Tm (P63/mmc): calculated and measured properties

### Band gap
| source | value | notes |
|---|---|---|
| DFT (r2SCAN) | 0.00 eV | calculated |
| WC | 0.00 eV | calculated |
| DFT-PBE | 0.00 eV | calculated |
| lab | 0 eV | a metal, no gap |

### Density
| source | value | notes |
|---|---|---|
| DFT-PBE | 8.192 g/cm³ | calculated |
| lab | 9.321 g/cm³ | 293 K, printed as relative density |
| lab | 9.33 g/cm³ | hexagonal, 293 K |
| lab | 9.31 g/cm³ | hexagonal, 298 K |

### Volume
| source | value | notes |
|---|---|---|
| DFT (r2SCAN) | 32.93 Å³/atom | calculated |
| PET-OMat-S (machine-learned potential) | 30.45 Å³/atom | calculated |
| DFT-PBE | 34.24 Å³/atom | calculated |
| lab | 30.10 Å³/atom | diffraction |
| lab | 30.27 Å³/atom | diffraction |